With r2SCAN, we obtain for a neutral magnesium self-interstitial in rhombohedral Mg<sub>3</sub>InAlO<sub>6</sub> (No. 160) (33-atom cell) a calculated widest gap near the Fermi level of 1.301 eV and a calculated gap between filled and empty levels of 0.531 eV. Calculations on substitutional selenium on the sulfur site (next to 1 Sb) in a sheet of SbS<sub>2</sub> (1 in 20) with HSE03 (remark: doubtful: the cells may differ in a second way, such as a distortion that only some of them made, so their differences needn't come from the stated change) yield a calculated widest gap near the Fermi level of 2.056 eV and a calculated gap between filled and empty levels of 2.056 eV. With LDA, we obtain for triclinic Cd<sub>7</sub>S<sub>6</sub>Se (No. 1) a calculated widest gap near the Fermi level of 0.655 eV and a calculated gap between filled and empty levels of 0.655 eV. Calculations on substitutional selenium on the oxygen site in rhombohedral Ca<sub>4</sub>NiO<sub>6</sub> (No. 167) (1 in 24) with DD-RSH-CAM yield a calculated widest gap near the Fermi level of 2.543 eV, a calculated gap between filled and empty levels of 2.543 eV, a net spin moment of the cell of 2 μB and a largest spin moment on one atom of 1.345 μB. Calculations on Mg substituting for Li in LiZrPdAl (F-43m) (1 in 8) with HSE06 yield a calculated widest gap near the Fermi level of 0.539 eV and a calculated gap between filled and empty levels of 0.000 eV. With HSE06, we obtain for AgCu2PSe4 (I-42m) a calculated widest gap near the Fermi level of 1.289 eV and a calculated gap between filled and empty levels of 1.289 eV. With B1WC, we obtain for a neutral arsenic-on-antimony antisite defect (site 3 of 3) in monoclinic Al<sub>7</sub>As<sub>4</sub>Sb<sub>3</sub> (No. 8) (28-atom cell) a calculated widest gap near the Fermi level of 1.484 eV and a calculated gap between filled and empty levels of 1.484 eV. In the lab, Al7As4Sb3 (alloy, F-43m) shows a band gap of 1.64 eV (film, photocurrent spectrum). With HSE06, we obtain for substitutional sulfur on the oxygen site (next to 2 Zr) in pyrochlore Gd<sub>2</sub>Zr<sub>2</sub>O<sub>7</sub> (1 in 28) a calculated widest gap near the Fermi level of 4.513 eV, a calculated gap between filled and empty levels of 4.513 eV, a net spin moment of the cell of 56 μB and a largest spin moment on one atom of 6.942 μB. With HSE06, we obtain for rhombohedral Cu<sub>3</sub>TeS<sub>3</sub>F (No. 160) a calculated widest gap near the Fermi level of 1.650 eV and a calculated gap between filled and empty levels of 1.650 eV. With DD-r²SCANH, we obtain for substitutional cadmium on the indium site in orthorhombic YSc<sub>2</sub>InN<sub>4</sub> (No. 65) (1 in 6) a calculated widest gap near the Fermi level of 1.170 eV and a calculated gap between filled and empty levels of 0.000 eV. Calculations on rhombohedral KLi<sub>6</sub>BiO<sub>6</sub> (No. 166) with HSE06 (remark: doubtful) yield a calculated widest gap near the Fermi level of 3.188 eV. Calculations on Te substituting for Se (next to 3 Cd and 1 Ga) in AgCd2GaS2Se2 (Cm) (1 in 8) with GW (G0W0 from r²SCAN) yield a calculated widest gap near the Fermi level of 0.714 eV and a calculated gap between filled and empty levels of 0.714 eV. With LMBJ, we obtain for Mg substituting for Si in orthorhombic SiS2 (Ibam) (1 in 12) a calculated widest gap near the Fermi level of 3.015 eV and a calculated gap between filled and empty levels of 0.311 eV. Calculations on substitutional titanium on the bismuth site in tetragonal Bi<sub>2</sub>MoO<sub>6</sub> (No. 136) (1 in 8) with PBEsol (remark: doubtful: the moment doesn't fit the electron count, so bands are partly filled on this k-mesh) yield a calculated widest gap near the Fermi level of 1.017 eV and a calculated gap between filled and empty levels of 0.000 eV. Experiment gives undoped Bi2MoO6 (Pca21) an optical gap of 2.68 eV (powder, from absorption edge, UV-vis diffuse reflectance). With DD-r²SCANH, we obtain for hexagonal ThTl<sub>2</sub>F<sub>6</sub> (No. 189) a calculated widest gap near the Fermi level of 6.110 eV and a calculated gap between filled and empty levels of 6.110 eV. Calculations on substitutional selenium on the chlorine site in a sheet of ZrBrCl (12.5% Se) with r2SCAN yield a calculated widest gap near the Fermi level of 0.521 eV and a calculated gap between filled and empty levels of 0.521 eV. Calculations on Ba replacing Rb (Ba_Rb) in Br6LaRbTl2 (R3, rhombohedral) (sublattice concentration 1/4) with HSE06 yield a calculated widest gap near the Fermi level of 4.531 eV, a calculated gap between filled and empty levels of 0.151 eV, a net spin moment of the cell of 1 μB and a largest spin moment on one atom of 0.050 μB. With LDA, we obtain for a neutral interstitial copper atom in monoclinic ScMnF<sub>5</sub> (No. 15) (28-atom cell) (remark: doubtful) a calculated widest gap near the Fermi level of 1.043 eV. Calculations on substitutional germanium on the sulfur site in alpha-HgS (1 in 12) with CAM-B3LYP (remark: doubtful) yield a calculated widest gap near the Fermi level of 3.848 eV. In experiments on undoped HgS (cinnabar (alpha), P3121), the band gap is 2.1 eV (direct). Calculations on substitutional zirconium on the titanium site (site 1 of 2) in orthorhombic Ba<sub>4</sub>Ti<sub>3</sub>O<sub>10</sub> (No. 42) (1 in 6) with r2SCAN yield a calculated widest gap near the Fermi level of 2.825 eV and a calculated gap between filled and empty levels of 2.825 eV. With r2SCAN, we obtain for a neutral Na monovacancy (VNa) (site 1 of 2) in RbK3Na2As2 (No. 156) (simulation box of 32 atoms) a calculated widest gap near the Fermi level of 0.437 eV and a calculated gap between filled and empty levels of 0.000 eV. Calculations on a neutral interstitial hydrogen atom in rhombohedral RbTlS (No. 160) (36-atom cell) with PBEsol (remark: doubtful: the moment doesn't fit the electron count, so bands are partly filled on this k-mesh) yield a calculated widest gap near the Fermi level of 1.463 eV and a calculated gap between filled and empty levels of 0.000 eV. With PBEsol, we obtain for a neutral vacancy on the zinc sublattice (site 2 of 5) in monoclinic MgZn<sub>5</sub>O<sub>6</sub> (No. 6) (24-atom cell) (remark: doubtful: the moment doesn't fit the electron count, so bands are partly filled on this k-mesh) a calculated widest gap near the Fermi level of 1.177 eV and a calculated gap between filled and empty levels of 0.000 eV. Calculations on tetragonal BaLa<sub>2</sub>ZnS<sub>5</sub> (No. 140) with HSE06 yield a calculated widest gap near the Fermi level of 2.299 eV and a calculated gap between filled and empty levels of 2.299 eV. Calculations on a neutral Ga-on-N antisite (next to 1 B) in Ga2BN3 (Imm2) (30-atom cell) with sX-LDA yield a calculated widest gap near the Fermi level of 1.395 eV and a calculated gap between filled and empty levels of 1.395 eV. With revPBE0, we obtain for Cu2ZnGeTe4 (I-42m) (remark: doubtful) a calculated widest gap near the Fermi level of 1.042 eV. With LDA, we obtain for As substituting for S (site 1 of 5) in CdZn5S5Se (Cm) (1 in 15) (remark: doubtful: the moment doesn't fit the electron count, so bands are partly filled on this k-mesh) a calculated widest gap near the Fermi level of 0.875 eV and a calculated gap between filled and empty levels of 0.000 eV. Calculations on SrScAgSeTe2 (Cmcm) with PBEsol yield a calculated widest gap near the Fermi level of 0.372 eV and a calculated gap between filled and empty levels of 0.372 eV. With LDA, we obtain for Sn substituting for Ge in GeS2 (P42/nmc) (1 in 8) a calculated widest gap near the Fermi level of 0.942 eV and a calculated gap between filled and empty levels of 0.942 eV. Experimentally, undoped GeS2 (amorphous) has an optical gap of 3.15 eV. Calculations on Pb substituting for Tl (6-fold site) in Cs2Tl3Br5 (C2/m) (1 in 9) with r²SCAN+rVV10 yield a calculated widest gap near the Fermi level of 2.668 eV and a calculated gap between filled and empty levels of 0.000 eV. With HSE06, we obtain for tetragonal BeZn<sub>3</sub>Se<sub>4</sub> (No. 121) a calculated widest gap near the Fermi level of 2.995 eV and a calculated gap between filled and empty levels of 2.995 eV. Calculations on P substituting for S (next to 2 Hg and 2 Zn) in HgZn5S3Se3 (Pm) (1 in 6) with HSE06 yield a calculated widest gap near the Fermi level of 1.861 eV and a calculated gap between filled and empty levels of 0.000 eV.